compound	symmetry	functional	remark	result	expt.
Cr1 S4 Te1	P2/m	r2SCAN+rVV10	may be too low, without LO-TO splitting	phonon cutoff frequency 368 1/cm	-
Ag1 Cr2 S4	Fd-3m	r²SCAN	-	phonon cutoff frequency 369 1/cm; mean phonon frequency 218 1/cm; Debye characteristic temperature from the first moment of the phonon spectrum 419 K; largest phonon DOS gap 27 1/cm; energy of zero-point lattice vibrations 40.6 meV/atom; heat capacity per unit mass at constant volume and 298 K 0.462 J/g·K	-
scheelite-type RbReO4	-	r²SCAN	-	phonon cutoff frequency 1001 1/cm; mean phonon frequency 347 1/cm; Debye characteristic temperature from the first moment of the phonon spectrum 665 K; largest phonon DOS gap 548 1/cm; energy of zero-point lattice vibrations 64.5 meV/atom; heat capacity per unit mass at constant volume and 298 K 0.341 J/g·K	-
MnSbSe4	P2/m	r2SCAN+rVV10	-	phonon cutoff frequency 271 1/cm; mean phonon frequency 143 1/cm; Debye characteristic temperature from the first moment of the phonon spectrum 275 K; largest phonon DOS gap 0 1/cm; energy of zero-point lattice vibrations 26.6 meV/atom; heat capacity per unit mass at constant volume and 298 K 0.290 J/g·K	-
La2 O1 Te2	Ibam	r2SCAN+rVV10	-	phonon cutoff frequency 408 1/cm; highest LO phonon frequency at Γ 402 1/cm; mean phonon frequency 145 1/cm; Debye characteristic temperature from the first moment of the phonon spectrum 279 K; largest phonon DOS gap 72 1/cm; energy of zero-point lattice vibrations 27.0 meV/atom	-
As1 Cu3 F6 O2	C2/m	r2SCAN+rVV10	has imaginary modes; may be too low, without LO-TO splitting	phonon cutoff frequency 784 1/cm	-
As1 Mg1 P1 Sn1	Cc	r2SCAN+rVV10	-	phonon cutoff frequency 375 1/cm; highest LO phonon frequency at Γ 375 1/cm; mean phonon frequency 204 1/cm; Debye characteristic temperature from the first moment of the phonon spectrum 391 K; largest phonon DOS gap 31 1/cm; energy of zero-point lattice vibrations 37.9 meV/atom	-
Ba3Sc2O7	I4/mmm	r²SCAN	has imaginary modes; may be too low, without LO-TO splitting	phonon cutoff frequency 661 1/cm	-
Ba4Nb2TeO12	R3m	r²SCAN	-	phonon cutoff frequency 863 1/cm; highest LO phonon frequency at Γ 863 1/cm; mean phonon frequency 316 1/cm; Debye characteristic temperature from the first moment of the phonon spectrum 605 K; largest phonon DOS gap 53 1/cm; energy of zero-point lattice vibrations 58.7 meV/atom	-
Al1 O6 Sc3	Cmc2_1	r²SCAN	-	phonon cutoff frequency 848 1/cm; highest LO phonon frequency at Γ 848 1/cm; mean phonon frequency 405 1/cm; Debye characteristic temperature from the first moment of the phonon spectrum 777 K; largest phonon DOS gap 17 1/cm; energy of zero-point lattice vibrations 75.3 meV/atom	-
Pt1 Sn1 Y1	P-62m	r²SCAN	-	phonon cutoff frequency 197 1/cm; mean phonon frequency 121 1/cm; Debye characteristic temperature from the first moment of the phonon spectrum 232 K; largest phonon DOS gap 0 1/cm; energy of zero-point lattice vibrations 22.5 meV/atom; heat capacity per unit mass at constant volume and 298 K 0.180 J/g·K	-
double perovskite LiNd2OsO6	-	r²SCAN	-	phonon cutoff frequency 707 1/cm; mean phonon frequency 333 1/cm; Debye characteristic temperature from the first moment of the phonon spectrum 638 K; largest phonon DOS gap 21 1/cm; energy of zero-point lattice vibrations 61.9 meV/atom; heat capacity per unit mass at constant volume and 298 K 0.338 J/g·K	-
B20 CoGe	P2_13	r²SCAN	may be too low, without LO-TO splitting	phonon cutoff frequency 304 1/cm	-
tetragonal Ta	P4_2/mnm	r²SCAN	-	phonon cutoff frequency 235 1/cm; mean phonon frequency 129 1/cm; Debye characteristic temperature from the first moment of the phonon spectrum 247 K; largest phonon DOS gap 0 1/cm; energy of zero-point lattice vibrations 23.9 meV/atom; heat capacity per unit mass at constant volume and 298 K 0.133 J/g·K	Ta (bcc, Im-3m): Debye temperature 245 K (298 K)
Ba2 Ge1 O4	P2_1/m	r²SCAN	-	phonon cutoff frequency 759 1/cm; highest LO phonon frequency at Γ 759 1/cm; mean phonon frequency 288 1/cm; Debye characteristic temperature from the first moment of the phonon spectrum 553 K; largest phonon DOS gap 216 1/cm; energy of zero-point lattice vibrations 53.6 meV/atom	-
Fe2GeO4	I41/a	r2SCAN+U	-	phonon cutoff frequency 755 1/cm; highest LO phonon frequency at Γ 745 1/cm; mean phonon frequency 357 1/cm; Debye characteristic temperature from the first moment of the phonon spectrum 686 K; largest phonon DOS gap 156 1/cm; energy of zero-point lattice vibrations 66.5 meV/atom	-
Ag1 O8 S2 Zn1	C2/m	r²SCAN	has imaginary modes; may be too low, without LO-TO splitting	phonon cutoff frequency 1207 1/cm	-
AgOCN	P21/m	r2SCAN+rVV10	-	phonon cutoff frequency 2344 1/cm; highest LO phonon frequency at Γ 2344 1/cm	-
Au1 Ba1 Sb1 Sr1	F-43m	r2SCAN+rVV10	-	phonon cutoff frequency 138 1/cm; highest LO phonon frequency at Γ 138 1/cm; mean phonon frequency 75 1/cm; Debye characteristic temperature from the first moment of the phonon spectrum 144 K; largest phonon DOS gap 7 1/cm; energy of zero-point lattice vibrations 14.0 meV/atom	-
C1 N2 Zr3	Immm	r²SCAN	-	phonon cutoff frequency 609 1/cm; mean phonon frequency 345 1/cm; Debye characteristic temperature from the first moment of the phonon spectrum 663 K; largest phonon DOS gap 154 1/cm; energy of zero-point lattice vibrations 64.2 meV/atom; heat capacity per unit mass at constant volume and 298 K 0.372 J/g·K	-
Zr3Rh4	R-3	r²SCAN	-	phonon cutoff frequency 225 1/cm; mean phonon frequency 139 1/cm; Debye characteristic temperature from the first moment of the phonon spectrum 267 K; largest phonon DOS gap 0 1/cm; energy of zero-point lattice vibrations 25.9 meV/atom; heat capacity per unit mass at constant volume and 298 K 0.244 J/g·K	-
As4 Hf3 Ni1 Pd3	Pm	r²SCAN	may be too low, without LO-TO splitting	phonon cutoff frequency 266 1/cm	-
bcc Fe	Im-3m	r²SCAN	-	phonon cutoff frequency 295 1/cm; mean phonon frequency 213 1/cm; Debye characteristic temperature from the first moment of the phonon spectrum 408 K; largest phonon DOS gap 0 1/cm; energy of zero-point lattice vibrations 39.5 meV/atom; heat capacity per unit mass at constant volume and 298 K 0.407 J/g·K	Debye temperature 470 K (compiled low-temperature limit)
Cr2UO6	P-31m	r2SCAN+U	-	phonon cutoff frequency 739 1/cm; mean phonon frequency 374 1/cm; Debye characteristic temperature from the first moment of the phonon spectrum 717 K; largest phonon DOS gap 0 1/cm; energy of zero-point lattice vibrations 69.5 meV/atom; heat capacity per unit mass at constant volume and 298 K 0.386 J/g·K	-